r2SCAN run on ordered Mg0.5Hg0.5Se (Pmn2_1, #31) (remark: without LO-TO splitting) finished: highest zone-center phonon frequency = 259 cm⁻¹
PBEsol run on Ir3Rh (Pm-3m, #221) (remark: doubtful) finished: mean Fermi velocity = 5.760 10⁵ m/s
PET-OMAD-S (machine-learned potential) run on SrCaAsI (R3m, #160) finished: shear modulus (Hill average) = 18.92 GPa, Young's modulus (Hill average) = 46.69 GPa, elastic constant C11 = 62.12 GPa, elastic constant C12 = 17.85 GPa, elastic constant C13 = 15.93 GPa, elastic constant C33 = 43.33 GPa
r2SCAN+rVV10 run on ZrN (P-62m) finished: volume = 13.1 Å³ per atom [expt.: ZrN (Fm-3m): volume = 11.99 Å³/atom (diffraction)]
PBEsol run on K2HgSnSe4 (I-42m, #121), +3% biaxial strain in the (001) plane finished: energy relative to the unstrained cell = 6.968 meV/atom, mean in-plane stress, positive in tension = 1.253 GPa
r2SCAN run on Cu6SnWSe4S4 (Imm2, #44) finished: hole mass (harmonic mean over directions) = 0.378 m_e, highest zone-centre vibration of the computed cell = 426.7 cm⁻¹, energy of mixing from Cu6SnWSe8 and Cu6SnWS8 in the F-43m structure = 2.323 meV/atom
PBEsol run on Ru3Ga (Fm-3m, #225) finished: net magnetic moment = 0.32 μB per atom
PBEsol run on TiTa2V3N6 (P3m1, #156) (remark: without LO-TO splitting) finished: highest zone-center phonon frequency = 662 cm⁻¹